DFT results

Within DFT (PBE), Ag2PdSn in Pmmn (on the lattice of Ag2NiSn) is found to have an electronic DOS in a window of about ±0.2 eV centered on the Fermi energy of 0.327 states/eV per atom.
Within DFT (PBE), Pd1 Pt1 Te2 in P-3m1, no. 164 (at 4 GPa) is found to have an electronic DOS in a window of about ±0.2 eV centered on the Fermi energy of 0.501 states/eV per atom.
ordered Sn0.5Si1.5C3 in R3m, no. 160 was studied in DFT-LDA, where its electronic DOS in a window of about ±0.2 eV centered on the Fermi energy equals 0.208 states/eV per atom.
Ce1 Sn3 in Pm-3m, no. 221 was studied in DFT (PBEsol), where its electronic DOS in a window of about ±0.2 eV centered on the Fermi energy equals 1.334 states/eV per atom, its Hill shear modulus equals 39.41 GPa, its VRH-averaged elastic modulus E equals 100.0 GPa, its single-crystal elastic constant C11 equals 109.5 GPa, its single-crystal elastic constant C12 equals 53.35 GPa and its single-crystal elastic constant C44 equals 49.46 GPa. In experiments on it, the Young's modulus is 69 GPa (nanoindentation) and the C11 is 81 GPa.
Within DFT (PBE), Cr1 Nb1 Si1 in P-62m, no. 189 is found to have an electronic DOS in a window of about ±0.2 eV centered on the Fermi energy of 0.552 states/eV per atom.
Ba1 Cu1 O4 Pb1 in I4mm, no. 107 ((100) plane strained biaxially by +2.25%, remaining dimensions unchanged) was studied in DFT-LDA, where its electronic DOS in a window of about ±0.2 eV centered on the Fermi energy equals 0.461 states/eV per atom.
Within DFT (PBEsol), ordered Hf0.8Zr0.2N in I4/m, no. 87 (under biaxial strain of +0.8% in the (001) plane) is found to have an electronic DOS in a window of about ±0.2 eV centered on the Fermi energy of 0.309 states/eV per atom, an energy difference ΔE with respect to the unstrained lattice of 3.030 meV atom⁻¹ and a mean in-plane stress σ∥ (positive = tensile) of 5.373 GPa.
bct Sn in I4/mmm, no. 139 was studied in r2SCAN meta-GGA, where its electronic DOS in a window of about ±0.2 eV centered on the Fermi energy equals 0.503 states/eV per atom, its mean Fermi velocity ⟨vF⟩ equals 16.16 10⁵ m/s, its Hill shear modulus equals 5.87 GPa, its VRH-averaged elastic modulus E equals 16.93 GPa, its single-crystal elastic constant C11 equals 59.32 GPa and its single-crystal elastic constant C12 equals 50.65 GPa. When Sn (I41/amd) is measured, the shear modulus is 20 GPa. When Sn (tetragonal, I41/amd) is measured, the Young's modulus is 49.9 GPa.
Co1 Mn1 in P-6m2, no. 187 was studied in DFT (PBEsol), where its electronic DOS in a window of about ±0.2 eV centered on the Fermi energy equals 1.280 states/eV per atom and its mean Fermi velocity ⟨vF⟩ equals 3.181 10⁵ m/s.
Cu1 O1 in F-43m, no. 216 was studied in r2SCAN meta-GGA, where its electronic DOS in a window of about ±0.2 eV centered on the Fermi energy equals 1.132 states/eV per atom, its mean Fermi velocity ⟨vF⟩ equals 2.868 10⁵ m/s and its energy relative to the P42/mmc phase equals 181.0 meV atom⁻¹.
Within DFT (PBEsol), ordered PtPdGe0.5Si1.5 in Pm, no. 6 (-3.6% [100] uniaxial strain, lateral dimensions fixed) is found to have an electronic DOS in a window of about ±0.2 eV centered on the Fermi energy of 0.254 states/eV per atom, an energy difference ΔE with respect to the unstrained lattice of 18.16 meV atom⁻¹ and a uniaxial stress σ (positive in tension) of -11.28 GPa.
Ge3 Pd3 Pt1 Si1 in Pm, no. 6 (under biaxial strain of +2% in the (001) plane) was studied in MS2, where its electronic DOS in a window of about ±0.2 eV centered on the Fermi energy equals 0.256 states/eV per atom.